compound  case  method  cell volume per atom [Å³/atom]  measured
face-centered cubic copper  -0.8% equibiaxial strain in (001)  DFT (PBEsol)  11.3  unstrained Cu (Fm-3m): volume 11.58 Å³/atom (diffraction)